DFT results

According to PBEsol, Ta₂TiC₃ (I4/mmm, #139) has a DOS near EF (about ±0.4 eV) of 0.307 states/eV per atom.

According to SevenNet-0 (machine-learned potential), KLi₄NbO₅ (P-1, #2) has an enthalpy of formation of -2.21 eV per atom.

At the PBEsol level, TiGe2O6 (C222) shows a Ge–neighbour distance averaged over the 4 closest atoms of 1.741 Å.

According to PET-OMat-S (machine-learned potential), IrPtRh₄Co₆ (P1, #1) has a speed of sound (shear waves, polycrystal) of 2.763 km/s and a θD from the mean sound velocity of 389.9 K.

At the r2SCAN+D3(BJ) level, an isolated sheet of PbHgSe₂ (R3m, #160) (1L nanosheet) shows an enthalpy of formation of -0.18 eV per atom.

At the r2SCAN+rVV10 level, an isolated sheet of As₄S₃Se₃ (remark: doubtful) shows an ionization energy of 5.45 eV.

At the SevenNet-0 (machine-learned potential) level, D1a WNi₄ (110) (12.0 Å thick film) shows a surface energy γ of 2.27 J/m2.

According to PBE+D3(BJ), a neutral Se vacancy (site 2 of 6) in Sb₄S₃Se₃ (Pm, #6) (40-site supercell) has a computed largest energy gap near the Fermi level of 0.715 eV and a computed occupied-unoccupied gap of 0.715 eV. In the lab, Sb4S3Se3 (alloy, Pnma) shows a band gap of 1.33 eV (nanostructure, optical absorption).